First-principles data

Q: What does Boltzmann equation in r²SCAN give for Y2W3O12 in #15 (temperature: 300)?
A: The r2SCAN BTE lattice thermal conductivity at room temperature, averaged over x, y and z is 1.83 W/m·K, the lowest directional κL at room temperature (r2SCAN, phonon BTE) is 1.61 W/m·K, the ratio of maximum to minimum directional lattice thermal conductivity at room temperature from the Boltzmann transport equation with the r2SCAN functional is 1.29, the mean fractional phonon linewidth ⟨Γ/ω⟩ at room temperature from r²SCAN is 2.9 % and the wave-like tunneling fraction of the lattice thermal conductivity at room temperature from the Boltzmann transport equation with r2SCAN is 25.00 %.

Task: estimate the Boltzmann equation in r²SCAN result for RaCu2O4 in Cmmm (temperature: 300).
Answer: r2SCAN BTE lattice thermal conductivity at room temperature, averaged over x, y and z 11.43 W/m·K, smallest principal value of the lattice thermal conductivity tensor at room temperature calculated with the r²SCAN functional 3.66 W/m·K, lattice thermal conductivity anisotropy κ_max/κ_min at room temperature (r2SCAN) 7, mean fractional phonon linewidth ⟨Γ/ω⟩ at room temperature from r²SCAN 1.5 % and wave-like tunneling fraction of the lattice thermal conductivity at room temperature from the Boltzmann transport equation with r2SCAN 2.07 %

Task: estimate the Boltzmann equation in r²SCAN+D4 result for W3Se2S4 in #164 (temperature: 300).
Answer: r2SCAN BTE lattice thermal conductivity at room temperature, averaged over x, y and z 91.19 W/m·K, mean relative phonon linewidth at room temperature (dispersion-corrected r2SCAN) 0.2 % and wave-like tunneling fraction of the lattice thermal conductivity at room temperature from the Boltzmann transport equation with r2SCAN 0.00 %

Q: What does Boltzmann equation in r²SCAN give for MgZnSb4 in #7 (temperature: 300)?
A: The r2SCAN BTE lattice thermal conductivity at room temperature, averaged over x, y and z is 4.56 W/m·K, the lowest directional κL at room temperature (r2SCAN, phonon BTE) is 4.01 W/m·K, the ratio of maximum to minimum directional lattice thermal conductivity at room temperature from the Boltzmann transport equation with the r2SCAN functional is 1.31, the r2SCAN BTE mode-averaged phonon linewidth normalized by frequency at room temperature is 0.90 % and the wave-like tunneling fraction of the lattice thermal conductivity at room temperature from the Boltzmann transport equation with r2SCAN is 0.80 %.

Task: estimate the Boltzmann equation in r²SCAN result for K2Ba3Ta2W2O15 in #164 (temperature: 300).
Answer: r2SCAN BTE lattice thermal conductivity at room temperature, averaged over x, y and z 2.36 W/m·K, smallest principal value of the lattice thermal conductivity tensor at room temperature calculated with the r²SCAN functional 0.99 W/m·K, lattice thermal conductivity anisotropy κ_max/κ_min at room temperature (r2SCAN) 3.1, mean fractional phonon linewidth ⟨Γ/ω⟩ at room temperature from r²SCAN 2.4 % and wave-like tunneling fraction of the lattice thermal conductivity at room temperature from the Boltzmann transport equation with r2SCAN 17.93 %

Task: estimate the Boltzmann equation in r²SCAN+rVV10 result for InGaS2 in Pnma (temperature: 300).
Answer: r2SCAN BTE lattice thermal conductivity at room temperature, averaged over x, y and z 5.92 W/m·K, lattice thermal conductivity along the least conductive direction at room temperature (dispersion-corrected r2SCAN) 2.79 W/m·K, r2SCAN+rVV10 anisotropy ratio (max/min) of the lattice thermal conductivity at room temperature 3.6, mean relative phonon linewidth at room temperature (dispersion-corrected r2SCAN) 1.2 % and wave-like tunneling fraction of the lattice thermal conductivity at room temperature from the Boltzmann transport equation with r2SCAN 2.00 %

Q: What does Boltzmann equation in r²SCAN give for ZnO (temperature: 300, grain: 20)?
A: The r2SCAN BTE lattice thermal conductivity at room temperature, averaged over x, y and z is 47.88 W/m·K, the lowest directional κL at room temperature (r2SCAN, phonon BTE) is 45.36 W/m·K, the ratio of maximum to minimum directional lattice thermal conductivity at room temperature from the Boltzmann transport equation with the r2SCAN functional is 1.17, the r2SCAN BTE mode-averaged phonon linewidth normalized by frequency at room temperature is 0.80 %, the wave-like tunneling fraction of the lattice thermal conductivity at room temperature from the Boltzmann transport equation with r2SCAN is 0.00 % and the r2SCAN lattice thermal conductivity at room temperature for a grain size of 20 nm is 10.8 W/m·K.
Measurements on it find a thermal conductivity of 60 W/(m K) (300 K).

Q: What does Boltzmann equation in r²SCAN+rVV10 give for GaSi3Se in #164 (temperature: 300)?
A: The r2SCAN BTE lattice thermal conductivity at room temperature, averaged over x, y and z is 24.88 W/m·K, the mean relative phonon linewidth at room temperature (dispersion-corrected r2SCAN) is 0.5 % and the wave-like tunneling fraction of the lattice thermal conductivity at room temperature from the Boltzmann transport equation with r2SCAN is 0.78 %.

Q: What does Boltzmann equation in r²SCAN+rVV10 give for α-MgCl2 in #166 (temperature: 300)?
A: The r2SCAN BTE lattice thermal conductivity at room temperature, averaged over x, y and z is 7.52 W/m·K, the lowest directional κL at room temperature (r2SCAN, phonon BTE) is 1.41 W/m·K, the r2SCAN+rVV10 anisotropy ratio (max/min) of the lattice thermal conductivity at room temperature is 7.5, the mean relative phonon linewidth at room temperature (dispersion-corrected r2SCAN) is 2.1 % and the wave-like tunneling fraction of the lattice thermal conductivity at room temperature from the Boltzmann transport equation with r2SCAN is 1.00 %.

Task: estimate the Boltzmann equation in r²SCAN result for PtSbAs in Pca21 (temperature: 300).
Answer: r2SCAN BTE lattice thermal conductivity at room temperature, averaged over x, y and z 17.46 W/m·K, lowest directional κL at room temperature (r2SCAN, phonon BTE) 17.04 W/m·K, ratio of maximum to minimum directional lattice thermal conductivity at room temperature from the Boltzmann transport equation with the r2SCAN functional 1.05, r2SCAN BTE mode-averaged phonon linewidth normalized by frequency at room temperature 0.28 % and wave-like tunneling fraction of the lattice thermal conductivity at room temperature from the Boltzmann transport equation with r2SCAN 0.29 %

Task: estimate the Boltzmann equation in r²SCAN result for ZrSn2O6 in #58 (temperature: 300).
Answer: r2SCAN BTE lattice thermal conductivity at room temperature, averaged over x, y and z 26.86 W/m·K, smallest principal value of the lattice thermal conductivity tensor at room temperature calculated with the r²SCAN functional 19.5 W/m·K, ratio of maximum to minimum directional lattice thermal conductivity at room temperature from the Boltzmann transport equation with the r2SCAN functional 1.92, r2SCAN BTE mode-averaged phonon linewidth normalized by frequency at room temperature 1.11 % and wave-like tunneling fraction of the lattice thermal conductivity at room temperature from the Boltzmann transport equation with r2SCAN 3.48 %

Q: What does Boltzmann equation in r²SCAN+rVV10 give for CuTeSeBr in #14 (temperature: 300)?
A: The r2SCAN BTE lattice thermal conductivity at room temperature, averaged over x, y and z is 1.10 W/m·K, the lowest directional κL at room temperature (r2SCAN, phonon BTE) is 0.59 W/m·K, the ratio of maximum to minimum directional lattice thermal conductivity at room temperature from the Boltzmann transport equation with the r2SCAN functional is 2.70, the r2SCAN BTE mode-averaged phonon linewidth normalized by frequency at room temperature is 2.71 % and the wave-like tunneling fraction of the lattice thermal conductivity at room temperature from the Boltzmann transport equation with r2SCAN is 7.36 %.

Q: What does Boltzmann equation in r²SCAN+rVV10 give for Zn2SbAs in #19 (temperature: 300)?
A: The r2SCAN BTE lattice thermal conductivity at room temperature, averaged over x, y and z is 2.15 W/m·K, the lowest directional κL at room temperature (r2SCAN, phonon BTE) is 1.95 W/m·K, the ratio of maximum to minimum directional lattice thermal conductivity at room temperature from the Boltzmann transport equation with the r2SCAN functional is 1.18, the r2SCAN BTE mode-averaged phonon linewidth normalized by frequency at room temperature is 4.20 % and the wave-like tunneling fraction of the lattice thermal conductivity at room temperature from the Boltzmann transport equation with r2SCAN is 9.00 %.

Q: What does Boltzmann equation in r²SCAN give for PtSnO4 in #31 (temperature: 300)?
A: The r2SCAN BTE lattice thermal conductivity at room temperature, averaged over x, y and z is 30.55 W/m·K, the mean fractional phonon linewidth ⟨Γ/ω⟩ at room temperature from r²SCAN is 0.5 % and the wave-like tunneling fraction of the lattice thermal conductivity at room temperature from the Boltzmann transport equation with r2SCAN is 1.00 %.

Q: What does Boltzmann equation in r²SCAN+rVV10 give for LiIn3GaP3TeS in Imm2 (temperature: 300)?
A: The r2SCAN BTE lattice thermal conductivity at room temperature, averaged over x, y and z is 10.90 W/m·K, the lattice thermal conductivity along the least conductive direction at room temperature (dispersion-corrected r2SCAN) is 3.08 W/m·K, the r2SCAN+rVV10 anisotropy ratio (max/min) of the lattice thermal conductivity at room temperature is 5 and the wave-like tunneling fraction of the lattice thermal conductivity at room temperature from the Boltzmann transport equation with r2SCAN is 0.57 %.

Q: What does Boltzmann equation in r²SCAN give for CoSbS in Pbca (temperature: 300)?
A: The r2SCAN BTE lattice thermal conductivity at room temperature, averaged over x, y and z is 15.38 W/m·K, the lowest directional κL at room temperature (r2SCAN, phonon BTE) is 12.69 W/m·K, the ratio of maximum to minimum directional lattice thermal conductivity at room temperature from the Boltzmann transport equation with the r2SCAN functional is 1.38, the r2SCAN BTE mode-averaged phonon linewidth normalized by frequency at room temperature is 0.37 % and the wave-like tunneling fraction of the lattice thermal conductivity at room temperature from the Boltzmann transport equation with r2SCAN is 0.80 %.
Measurements on CoSbS (Pbca) find a thermal conductivity of 7.86 W/(m K) (polycrystal, 98% dense, 300 K, laser flash with DSC heat capacity).

Task: estimate the Boltzmann equation in r²SCAN+rVV10 result for CuCdAuSiTe4 in #82 (temperature: 300).
Answer: r2SCAN BTE lattice thermal conductivity at room temperature, averaged over x, y and z 0.48 W/m·K, lowest directional κL at room temperature (r2SCAN, phonon BTE) 0.36 W/m·K, ratio of maximum to minimum directional lattice thermal conductivity at room temperature from the Boltzmann transport equation with the r2SCAN functional 1.49, r2SCAN BTE mode-averaged phonon linewidth normalized by frequency at room temperature 6.07 % and wave-like tunneling fraction of the lattice thermal conductivity at room temperature from the Boltzmann transport equation with r2SCAN 21.18 %

Q: What does Boltzmann equation in r²SCAN give for low-temperature 2H-BaMnO3 (temperature: 300) (remark: without scattering by spins)?
A: The r2SCAN BTE lattice thermal conductivity at room temperature, averaged over x, y and z is 10.70 W/m·K, the smallest principal value of the lattice thermal conductivity tensor at room temperature calculated with the r²SCAN functional is 1.98 W/m·K and the lattice thermal conductivity anisotropy κ_max/κ_min at room temperature (r2SCAN) is 14.2.

Task: estimate the Boltzmann equation in r²SCAN result for HfNiPtBe3 in P213 (temperature: 300).
Answer: r2SCAN BTE lattice thermal conductivity at room temperature, averaged over x, y and z 10.22 W/m·K, lowest directional κL at room temperature (r2SCAN, phonon BTE) 10.22 W/m·K, ratio of maximum to minimum directional lattice thermal conductivity at room temperature from the Boltzmann transport equation with the r2SCAN functional 1.00, r2SCAN BTE mode-averaged phonon linewidth normalized by frequency at room temperature 0.71 % and wave-like tunneling fraction of the lattice thermal conductivity at room temperature from the Boltzmann transport equation with r2SCAN 1.41 %

Q: What does Boltzmann equation in r²SCAN+rVV10 give for SnGeTe2 in #160 (temperature: 300)?
A: The r2SCAN BTE lattice thermal conductivity at room temperature, averaged over x, y and z is 1.81 W/m·K, the lowest directional κL at room temperature (r2SCAN, phonon BTE) is 1.40 W/m·K, the ratio of maximum to minimum directional lattice thermal conductivity at room temperature from the Boltzmann transport equation with the r2SCAN functional is 1.44, the r2SCAN BTE mode-averaged phonon linewidth normalized by frequency at room temperature is 2.70 % and the wave-like tunneling fraction of the lattice thermal conductivity at room temperature from the Boltzmann transport equation with r2SCAN is 7.00 %.

Q: What does Boltzmann equation in r²SCAN+rVV10 give for TlIn3S3 in #58 (temperature: 300)?
A: The r2SCAN BTE lattice thermal conductivity at room temperature, averaged over x, y and z is 1.14 W/m·K, the r2SCAN BTE mode-averaged phonon linewidth normalized by frequency at room temperature is 2.51 % and the wave-like tunneling fraction of the lattice thermal conductivity at room temperature from the Boltzmann transport equation with r2SCAN is 10.62 %.

Q: What does Boltzmann equation in r²SCAN+rVV10 give for Rb2KCd7TlIn3Sb13 in #8 (temperature: 300)?
A: The r2SCAN BTE lattice thermal conductivity at room temperature, averaged over x, y and z is 0.31 W/m·K, the lowest directional κL at room temperature (r2SCAN, phonon BTE) is 0.30 W/m·K, the ratio of maximum to minimum directional lattice thermal conductivity at room temperature from the Boltzmann transport equation with the r2SCAN functional is 1.12 and the mean relative phonon linewidth at room temperature (dispersion-corrected r2SCAN) is 6.5 %.

Task: estimate the Boltzmann equation in r²SCAN result for ZnWN2 in #156 (temperature: 300) (remark: without scattering by electrons).
Answer: r2SCAN BTE lattice thermal conductivity at room temperature, averaged over x, y and z 22.10 W/m·K, smallest principal value of the lattice thermal conductivity tensor at room temperature calculated with the r²SCAN functional 9.28 W/m·K and lattice thermal conductivity anisotropy κ_max/κ_min at room temperature (r2SCAN) 3.1

Task: estimate the Boltzmann equation in r²SCAN result for sulvanite Cu3VS4 (temperature: 300).
Answer: r2SCAN BTE lattice thermal conductivity at room temperature, averaged over x, y and z 8.72 W/m·K, lowest directional κL at room temperature (r2SCAN, phonon BTE) 8.72 W/m·K, ratio of maximum to minimum directional lattice thermal conductivity at room temperature from the Boltzmann transport equation with the r2SCAN functional 1.00 and r2SCAN BTE mode-averaged phonon linewidth normalized by frequency at room temperature 1.75 %